DFT results

- Ga2ZnGeN4 [I-42m, #121], temperature: 300, grain: 20: Boltzmann equation in r2SCAN directionally averaged lattice thermal conductivity κL at 300 K from the r2SCAN phonon BTE 88.61 W m-1 K-1, minimum principal component of κph(300 K) from the BTE at the r²SCAN level 86.92 W m-1 K-1, max/min LTC anisotropy at 300 K (DFT-r2SCAN + BTE) 1.06, r2SCAN BTE mode-averaged phonon linewidth normalized by frequency at 300 K 0.39 %, off-diagonal share of the lattice thermal conductivity at 300 K from r2SCAN Boltzmann transport 0.20 %, r2SCAN orientationally averaged lattice thermal conductivity κ_lat for 20 nm grains at 300 K 11.1 W m-1 K-1
- Ga2La2PbBaO8 [P21, #4]: r2SCAN meta-GGA K0 97 GPa
- OsTe3(1 0 1) slab [Pnnm, #58]: r2SCAN+rVV10 E_surf 0.80 J/m²
- ThCaP2 [R-3m, #166]: r2SCAN meta-GGA E_form -1.63 eV per atom
- LuYO2(O2) [Cm]: r2SCAN meta-GGA density 7.26 g/cm3, energy relative to the most stable decomposition products 17 meV per atom, cohesion energy 6.51 eV per atom
- chromium vanadate (CrVO4) [Pmn21, #31]: r2SCAN+U density 4.65 g/cm3, energy relative to the most stable decomposition products 44 meV per atom
- PdBa2(0 0 1) slab [I41/amd, #141]: DFT (PBEsol) WF 2.56 eV
- Cu2CoO5B [P21/c, #14]: Meep, on r2SCAN+U with the gap of HSE06 wire grid polarizer contrast ratio at 365 nm 0.7 dB, WGP transmittance at 365 nm 96 %
- silicon disulfide (SiS2) [P21/c, #14]: ensemble Monte Carlo (on r2SCAN's valleys corrected by HSE06) drop in electron drift velocity from its peak to its value at twice the peak field 13 %, peak electron drift velocity 1.00 10⁷ cm/s, E-field to attain 90% of max. electron velocity 110 kV/cm, μe along the field (Monte Carlo) 160 cm2/V·s, electron ⟨E⟩ at 100 kV/cm 0.068 eV, electron ⟨v⟩ over the first 50 nm travelled at F = 100 kV/cm 0.83 10⁷ cm/s
- Al4ZnAs4Se [R3m, #160]: r2SCAN meta-GGA modulus of rigidity 42 GPa, Young's modulus of elasticity 105 GPa
- ordered TcGa0.5Al0.5Si [C2, #5]: HSEsol static k value 51.0
- RuGe [Pnma, #62]: r2SCAN meta-GGA E_form -0.22 eV per atom
- Mg2ScYB2 [P-4m2, #115]: r2SCAN meta-GGA mean atomic volume 17.6 Å³/atom
- Sc2SiBSe(0001) slab [P-6m2, #187]: r2SCAN meta-GGA E_surf 1.21 J/m²
- IrSc3 [Cmcm, #63]: optB86b-vdW net magnetic moment μ 0.00 μ_B/atom
- LaCaNa6Te2 [P4/nmm, #129]: r2SCAN meta-GGA lowest plasma frequency ωp along any direction 1.10 eV, max. eigenvalue of the ωp tensor 3.19 eV, a-axis plasma energy ħω_p 3.19 eV, b-axis plasma frequency 3.19 eV, ħω_p,c 1.10 eV, vF (rms) 4.71 10⁵ m/s
- MnCdO2 [R-3m, #166]: r2SCAN+U density 6.89 g/cm3, energy relative to the most stable decomposition products 17 meV per atom
- lanthanum beryllate (La2Be2O5) [C2/c, #15], (0 0 1)-oriented surface: r2SCAN meta-GGA E_surf 1.32 J/m²
- BiLaTeO6 [P212121, #19]: HSE06 hybrid DFT calculated electronic band gap 4.62 eV
- CoAl3 [P63/mmc], (11-20) surface, no spin: r2SCAN meta-GGA WF 4.56 eV
- CuAlSeS [I212121]: r2SCAN meta-GGA E_form -0.85 eV per atom
- Bi2Te3-type indium(III) telluride: r2SCAN meta-GGA transport spin polarisation Pt (negative for minority spin) 0.00 %, lowest plasma frequency ωp along any direction 2.48 eV, max. eigenvalue of the ωp tensor 3.36 eV, resistivity scaling figure of merit ρ0 × λ 43.8 10⁻¹⁶ Ω m², best-axis ρλ product 29.9 10⁻¹⁶ Ω m², highest ρλ among the transport axes 57.2 10⁻¹⁶ Ω m²
- bixbyite-type Zr2ON2 [Ibca, #73]: Meep, on r2SCAN with the gap of HSE06 wire grid polarizer contrast ratio at 193 nm 34.1 dB, WGP transmittance at 193 nm 24 %
- BiNb [P4/nmm, #129]: r2SCAN meta-GGA K0 49 GPa
- Ba4Al6O13 [P63mc]: r2SCAN meta-GGA density 3.79 g/cm3, energy relative to the most stable decomposition products 125 meV per atom, cohesion energy 6.06 eV per atom
- TiScH4(1 0 1) slab [P4/mmm, #123]: r2SCAN+rVV10 WF 3.36 eV
- Ge3TeSe2 [P3m1, #156]: Meep, on r2SCAN+rVV10 with the gap of HSE06 wire grid polarizer contrast ratio at 365 nm 36.0 dB, WGP transmittance at 365 nm 69 %
- Sn2Co3Ge(10-10) slab [P6/mmm, #191]: r2SCAN meta-GGA E_surf 1.06 J/m²
- copper gallium oxide (CuGaO2) [R-3m, #166]: a learned potential, harmonic, on a structure that the potential relaxed and DFT didn't minimum optical mode frequency at Γ from a machine-learning force field (MLFF, imaginary modes negative) 131 1/cm, ML-potential frequency of the top Gamma-point phonon excluding the LO shift 753 1/cm, lowest vibrational wavenumber among modes that double the unit cell (machine-learned force field, negative when imaginary) 48 1/cm, largest imaginary phonon frequency from a machine-learning potential (given as negative, 0 if none) 0 1/cm, highest phonon frequency from a machine-learned interatomic potential 796 1/cm, mean phonon frequency ⟨ω⟩ (MLIP) 361 1/cm [expt.: highest zone-centre phonon = 729 cm⁻¹ (rhombohedral delafossite, Raman spectroscopy)]
- MoAlInO6 [Pbcn, #60]: r2SCANh calculated smallest direct gap 2.97 eV, density 5.80 g/cm3, energy relative to the most stable decomposition products 63 meV per atom
- VWTc2 [Fm-3m], spin-orbit: if heavy: derived from Eliashberg theory (on r2SCAN's linear response, with PBEsol's spin-orbit correction) clean-limit depairing current density 120 MA/cm²
- CaPd3O4 [Pm-3n], (211) surface: r2SCAN meta-GGA E_surf 1.47 J/m²